Computed values

* CaAg4Au [R3m]: PET-OMAD-S (machine-learned potential) ΔEf -0.24 eV/atom
* monoclinic LaYO4 [Cm]: DFT-PBEsol minimum optical phonon frequency ω_min at the Γ point (imaginary modes negative) 118.2 cm^-1, direction-averaged optical dielectric constant 4.427, mean phonon thermal conductivity κph at a temperature of 300 K 8.087 W/(m·K), orientation-averaged phonon thermal conductivity at 300 K for isotopically pure material 8.089 W/(m·K), zero-frequency electronic refractive index (directional average) 2.104
* tetragonal Ga2TeS2 [I4_1md]: DFT-PBEsol atomic volume 25.2 A^3/atom
* cubic ScTiMn4 [F-43m]: r2SCAN+rVV10 (remark: doubtful) atomic volume 13.4 A^3/atom
* Hg5STe4 [Imm2]: PET-OMAD-S (machine-learned potential) compression modulus 42 GPa
* hexagonal Zr3In [P6_3/mmc]: WC electronic density of states near the Fermi level (within about 0.2 eV) 0.941 states/eV per atom
* NbV3Pd8 [C2/m]: DFT-PBEsol compression modulus 222 GPa
* trigonal Mg2Y2LuIn [P-3m1], (0001) biaxial strain, ε∥ = +1.5%, ε⊥ = 0: hybrid DFT (HSE06) minimum optical phonon frequency ω_min at the Γ point (imaginary modes negative) 75.89 cm^-1
* orthorhombic CdMnTe2 [Pmm2], constrained to the CdZnTe2 lattice: HISS net spin moment 1.25 Bohr magnetons per atom
* orthorhombic Cd3ZnTeS3 [Pmm2]: DFT-PBEsol (remark: doubtful) directionally averaged hole effective mass (harmonic mean) 0.224 mₑ
* Ba2Sr2In3GaAl4 [I4mm]: DFT-PBEsol electronic density of states near the Fermi level (within about 0.4 eV) 0.362 states/eV per atom, Voigt–Reuss–Hill shear modulus 19.39 GPa, Hill-averaged Young's modulus 48.71 GPa, ω_max(Γ) of the simulation cell 247.1 cm^-1, mixing enthalpy with respect to P4mm BaSrGa2Al2 and P4mm BaSrIn2Al2 7.603 meV per atom, polycrystalline Poisson's ratio ν (Hill average) 0.256
* rhombohedral SrCO3 [R3m]: SevenNet-0 (machine-learned potential) compression modulus 48 GPa; vs experimental value: SrCO3 (Pnma): bulk modulus 62 GPa (powder, high-pressure X-ray diffraction)
* Sr2AgSi [Amm2]: MACE-MPA-0 (machine-learned potential) (remark: doubtful: it relaxed to a cell whose proportions differ from the given one's by over 8%) Voigt–Reuss–Hill shear modulus 18.43 GPa, Hill-averaged Young's modulus 46.77 GPa, polycrystalline Poisson's ratio ν (Hill average) 0.269, speed of sound (longitudinal, polycrystalline) 3.719 km s⁻¹, polycrystalline transverse sound velocity 2.092 km s⁻¹, Debye temperature derived from elastic moduli 221.4 K
* tetragonal TaPt [P4/nmm]: DFT-PBEsol (remark: without LO-TO splitting) highest phonon wavenumber at q = 0 (without LO–TO splitting) 181 cm^-1
* trigonal Ru2Ga2Ge [P-3m1]: MACE-MPA-0 (machine-learned potential) ΔEf -0.22 eV/atom
* monoclinic InGaNSb [Pm], constrained to the InGaNAs lattice: TM electronic density of states near the Fermi level (within about 0.2 eV) 0.316 states/eV per atom